With LAK, we obtain for calcium ferrite-type In2SrO4 a volume of 13.7 Å³ per atom. As measured, In2SrO4 (Pnma) has a volume of 13.10 Å³/atom (diffraction).

Calculations on chiral clathrate Ba6Ge25 with r2SCAN+D3 yield an energy of formation of -0.34 eV per atom.

With optB88-vdW, we obtain for NaBH4 (space group P42/nmc) a volume of 8.9 Å³ per atom.

Calculations on 1T-TiSe2 with r2SCAN+D3 yield an isotropic shear modulus of 26.1 GPa, an isotropic Young's modulus of 63.7 GPa, an isotropic Poisson's ratio of 0.219, an elastic constant C11 of 121 GPa, an elastic constant C12 of 26.7 GPa and an elastic constant C13 of 13.1 GPa. As measured, it has a C11 of 120 GPa and a C12 of 42 GPa (trigonal, single crystal, inelastic neutron scattering).